DFT results

Q: What does DFT-PBEsol give for Ba₂ScGaO₄F₂ [I4/mmm, no. 139] (biaxial ε_∥ = +1%, (110) plane) (remark: doubtful)?
A: The direction-averaged hole mass m_h (harmonic mean) is 1.060 m0.

Q: What does DFT (r2SCAN) give for In4AlPAs4 [Cm] (-2% biaxial strain in the (010) plane)?
A: The direction-averaged hole mass m_h (harmonic mean) is 0.138 m0, the strain energy per atom is 8.543 meV atom⁻¹ and the avg. in-plane stress (+ = tension) is -2.588 GPa.

Q: What does GFN1-xTB (tight binding) give for AlB₃N₄ [Imm2, no. 44] (at 4.5 gigapascals) (remark: doubtful)?
A: The direction-averaged hole mass m_h (harmonic mean) is 2.493 m0.

Q: What does DFT-PBE give for PbTaSbO₆ [F4̄3m, no. 216] (remark: doubtful)?
A: The direction-averaged hole mass m_h (harmonic mean) is 1.655 m0.

Task: estimate the RPBE result for ordered Cd₀.₂₅Zn₀.₇₅Te [Cm, no. 8].
Answer: direction-averaged hole mass m_h (harmonic mean) 0.180 m0

Task: estimate the DFT (r2SCAN) result for ordered Ba₀.₅Sr₀.₅TiO₃ [Amm2, no. 38] (remark: doubtful).
Answer: direction-averaged hole mass m_h (harmonic mean) 1.237 m0

Q: What does DFT (LDA) give for ordered MoSe₁.₂₅S₀.₇₅ [Cm, no. 8] (-1% uniaxial deformation along [010])?
A: The direction-averaged hole mass m_h (harmonic mean) is 0.924 m0, the strain energy per atom is 1.152 meV atom⁻¹ and the stress along the uniaxial loading direction (positive for tension) is -2.004 GPa.

Q: What does DFT-PBEsol give for ScBiIn2O6 [P-3m1]?
A: The direction-averaged hole mass m_h (harmonic mean) is 1.583 m0.

Q: What does DFT-PBE give for Ba₃HfTi₂O₉ [Pmm2, no. 25] (biaxial ε_∥ = +0.8%, (001) plane) (remark: doubtful)?
A: The direction-averaged hole mass m_h (harmonic mean) is 1.319 m0.

Task: estimate the DFT-PBE result for Ga5P2As3 [R3m] (-3% biaxial strain in the (0001) plane).
Answer: direction-averaged hole mass m_h (harmonic mean) 0.121 m0, strain energy per atom 21.23 meV atom⁻¹ and avg. in-plane stress (+ = tension) -5.324 GPa

Task: estimate the r2SCAN+rVV10 result for ordered GeSe₀.₅Te₀.₅ [Pmn2₁, no. 31] (+1.12% shear deformation between [001] and [010]).
Answer: direction-averaged hole mass m_h (harmonic mean) 0.203 m0, strain energy per atom 0.144 meV atom⁻¹ and shear component of the stress tensor 0.154 GPa

Q: What does WC give for ordered Sn₀.₅Si₀.₅O₂ [I4̄, no. 82] (remark: doubtful)?
A: The direction-averaged hole mass m_h (harmonic mean) is 4.546 m0.

Task: estimate the DFT-PBEsol result for ordered Ge₀.₂₅Si₀.₇₅ [P3m1, no. 156].
Answer: direction-averaged hole mass m_h (harmonic mean) 0.198 m0

Task: estimate the r2SCAN+D3(BJ) result for AlB3N3As [Pmm2] (remark: doubtful).
Answer: direction-averaged hole mass m_h (harmonic mean) 0.375 m0

Task: estimate the DFT-PBEsol result for ordered HfSnSe₀.₅S₃.₅ [P1, no. 1] (biaxial ε_∥ = +1%, (001) plane) (remark: doubtful: the gap is so narrow that the bands may be inverted).
Answer: direction-averaged hole mass m_h (harmonic mean) 0.641 m0

Q: What does DFT (r2SCAN) give for ordered Mg₀.₂₅Cd₀.₁₂₅Zn₀.₆₂₅O [Cm, no. 8] (ε_biax = +1% in the (001) plane, all other strains zero)?
A: The direction-averaged hole mass m_h (harmonic mean) is 0.855 m0, the strain energy per atom is 2.125 meV atom⁻¹ and the avg. in-plane stress (+ = tension) is 2.838 GPa.

Q: What does GLLB-SC give for SiO₂ [C2/c, no. 15] (-4.5% uniaxial deformation along [010]) (remark: doubtful)?
A: The direction-averaged hole mass m_h (harmonic mean) is 4.202 m0.

Q: What does GLLB-SC give for Ba2TiSnO6 [Amm2] (+2.4% uniaxial strain along [001]) (remark: doubtful)?
A: The direction-averaged hole mass m_h (harmonic mean) is 1.352 m0.

Q: What does DFT-PBEsol give for YAl₃N₄ [C2/m, no. 12] (using the YSc₃N₄ cell parameters)?
A: The direction-averaged hole mass m_h (harmonic mean) is 0.410 m0.

Task: estimate the DFT (r2SCAN) result for TlRbPb2I6 [P4/mmm].
Answer: direction-averaged hole mass m_h (harmonic mean) 0.167 m0

Q: What does WC give for ordered InGa₀.₅Al₀.₅O₃ [R3, no. 146] (biaxial ε_∥ = +0.8%, (0001) plane) (remark: doubtful)?
A: The direction-averaged hole mass m_h (harmonic mean) is 2.078 m0.

Task: estimate the DFT-PBE result for KCa₄AsO₃ [P6̄m2, no. 187] (ε_biax = -3% in the (101̄0) plane, all other strains zero).
Answer: direction-averaged hole mass m_h (harmonic mean) 2.190 m0, strain energy per atom 13.13 meV atom⁻¹ and avg. in-plane stress (+ = tension) -2.882 GPa

Task: estimate the DFT-PBE result for ordered InTe₀.₇₅S₀.₂₅ [Cmmm, no. 65] (biaxial ε_∥ = +1.6%, (001) plane) (remark: doubtful: the gap is so narrow that the bands may be inverted).
Answer: direction-averaged hole mass m_h (harmonic mean) 0.376 m0

Task: estimate the DFT-PBEsol result for Al₃PAs₂ [I4̄m2, no. 119].
Answer: direction-averaged hole mass m_h (harmonic mean) 0.268 m0, Hill shear modulus 41.40 GPa, Young's modulus E in the Hill approximation 105.3 GPa, elastic tensor component C11 140.6 GPa and elastic tensor component C12 32.35 GPa

Q: What does DFT (LDA) give for PbO [Cmc2₁, no. 36] (using the SnO cell parameters)?
A: The direction-averaged hole mass m_h (harmonic mean) is 1.264 m0.

Q: What does PBE+SOC give for a freestanding sheet of MoS₂?
A: The direction-averaged hole mass m_h (harmonic mean) is 0.538 m0.

Q: What does DFT-PBEsol give for ordered BaZr₀.₅Ti₀.₅O₃ [P4mm, no. 99] (biaxial ε_∥ = -3.6%, (001) plane)?
A: The direction-averaged hole mass m_h (harmonic mean) is 1.568 m0.

Task: estimate the DFT (LDA) result for NbSe₂Br₂ [C2/m, no. 12] (ε_biax = +3.6% in the (001) plane, all other strains zero) (remark: doubtful).
Answer: direction-averaged hole mass m_h (harmonic mean) 1.507 m0

Q: What does r2SCAN+D4 give for wurtzite MgO [P63mc] (+5.4% shear strain between [1-100] and [0001])?
A: The direction-averaged hole mass m_h (harmonic mean) is 1.101 m0, the strain energy per atom is 7.010 meV atom⁻¹ and the shear component of the stress tensor is 3.556 GPa.

Task: estimate the DFT-PBEsol result for ordered SrBiO₂Br₀.₅Cl₀.₅ [Amm2, no. 38] (biaxial ε_∥ = -0.75%, (001) plane).
Answer: direction-averaged hole mass m_h (harmonic mean) 2.696 m0

Q: What does DFT (LDA) give for alpha-AlAsO₄ (remark: doubtful)?
A: The direction-averaged hole mass m_h (harmonic mean) is 3.805 m0.

Task: estimate the PBE+D3 result for WZ InP (biaxial ε_∥ = -2%, (112̄0) plane).
Answer: direction-averaged hole mass m_h (harmonic mean) 0.173 m0
In the lab, InP (P63mc) shows a hole mass of 0.81 m_e (nanostructure, along c, magneto-photoluminescence up to 29 T).